{"formula": "MgBaSi", "sg": "P4/nmm", "xc": "AM05", "volume [Å³ per atom]": 28.7, "measured": "volume 27.88 Å³/atom (diffraction)"}
{"formula": "CdCl₆CsSb", "sg": "P312, trigonal", "xc": "PET-OMat-S (machine-learned potential)", "remark": "without LO-TO splitting", "top optical phonon [cm⁻¹]": 239}
{"formula": "BiNY₂", "sg": "P4/nmm, tetragonal", "xc": "r2SCAN+SOC", "density of states within about 0.2 eV of the Fermi level [states/eV per atom]": 0.072}
{"formula": "MgCu2InGaS5", "sg": "Cm", "xc": "M06-2X", "theoretical band gap [eV]": 4.39}
{"formula": "K₂Se₂Zn", "sg": "Ibam, orthorhombic", "xc": "vdW-DF2", "lowest optical phonon at the zone centre (negative if imaginary) [cm⁻¹]": 66.38}
{"formula": "Cl₂Cs₂I₂Sn", "sg": "I4/mmm, tetragonal", "case": "+1.6% biaxial strain in the (100) plane", "xc": "r2SCAN", "remark": "without LO-TO splitting", "top optical phonon [cm⁻¹]": 112}
{"formula": "ZrTi3Si4", "sg": "Cm", "case": "+2% uniaxial strain along [100]", "xc": "SG4", "volume [Å³ per atom]": 15.4}
{"formula": "AlIn₂Mg", "sg": "I4̄m2, tetragonal", "case": "+3% biaxial strain in the (001) plane, other dimensions held", "xc": "TM", "density of states within about 0.2 eV of the Fermi level [states/eV per atom]": 0.416, "mean Fermi velocity [10⁵ m/s]": 12.04, "mean in-plane stress, positive in tension [GPa]": 3.168}
{"formula": "AlAu₂InSe₄", "sg": "I4̄, tetragonal", "case": "on the lattice of Ag2InAlSe4", "xc": "HSE06", "theoretical smallest direct gap [eV]": 0.451}
{"formula": "Cd₄Mg₃Se₂Te₅", "sg": "R3m, rhombohedral", "xc": "PBEsol", "mean electron mass [electron masses]": 0.11}
{"formula": "HfRu2In", "sg": "Fm-3m", "xc": "PBEsol", "resistivity at 300 K [μΩ cm]": 30.0}
{"formula": "InPd₂Ta", "sg": "P4/mmm, tetragonal", "xc": "r2SCAN", "density [g/cm³]": 12.60, "mean distance to the nearest neighbour [Å]": 2.825, "lattice constant a [Å]": 2.953, "lattice constant c [Å]": 7.687, "mean distance from the In site to its 12 nearest neighbours [Å]": 2.894}
{"formula": "AuNiPdSn₂", "sg": "P3m1, trigonal", "xc": "LDA", "volume [Å³ per atom]": 17.7}
{"formula": "HfNbNi", "sg": "Ima2, orthorhombic", "xc": "HSE06", "theoretical band gap [eV]": 0.00}
{"formula": "NbO₆ScSr₂", "sg": "Fm3̄m, cubic", "xc": "LDA", "remark": "doubtful: it includes the strain energy of another functional's geometry", "energy of formation [eV per atom]": -3.50}
{"formula": "Mg4Mn4Sn3Ge", "sg": "I4mm", "xc": "r2SCAN", "density of states within about 0.4 eV of the Fermi level [states/eV per atom]": 0.438, "spin polarisation near the Fermi level [%]": -29.56, "highest zone-centre vibration of the computed cell [cm⁻¹]": 242.7, "largest spin moment on one atom [μB]": 3.967}
{"formula": "Ca₂O₇Zn₅", "sg": "R3m, rhombohedral", "xc": "r2SCAN", "remark": "without LO-TO splitting", "top optical phonon [cm⁻¹]": 638}
{"formula": "Cs₂PdSe₂", "sg": "Immm, orthorhombic", "xc": "r2SCAN", "static permittivity": 9.3}
{"formula": "FeNbO₆Pb₂", "sg": "Fm3̄m, cubic", "xc": "PET-OMat-S (machine-learned potential)", "remark": "not the ground state", "volume [Å³ per atom]": 12.7}
{"formula": "Cr₂Ti", "sg": "Fd3̄m, cubic", "case": "-0.5% uniaxial strain along [111]", "xc": "PBEsol", "remark": "without LO-TO splitting", "top optical phonon [cm⁻¹]": 426}
{"formula": "Mg2LuAg", "sg": "F-43m", "xc": "optB86b-vdW", "density of states within about 0.2 eV of the Fermi level [states/eV per atom]": 0.607, "mean Fermi velocity [10⁵ m/s]": 4.947}
{"formula": "Al₂LaPtZn", "sg": "I4mm, tetragonal", "xc": "vdW-DF-C09", "theoretical band gap [eV]": 0.00}
{"formula": "Y2CuGa", "sg": "P4/mmm", "xc": "r2SCAN", "energy of formation [eV per atom]": -0.46}
{"formula": "CoO₂Pt delafossite", "case": "+2.25% shear strain between [0001] and [11-20]", "xc": "r2SCAN+SOC", "density of states within about 0.2 eV of the Fermi level [states/eV per atom]": 0.114, "energy relative to the unstrained cell [meV/atom]": 1.397, "shear stress [GPa]": 1.943}